How well do first-principles methods describe Pr3RuCl3 (Pnma)?

Volume
- calculated, r2SCAN+rVV10: 25.37 Å³/atom
- experiment: 25.76 Å³/atom (293 K, diffraction)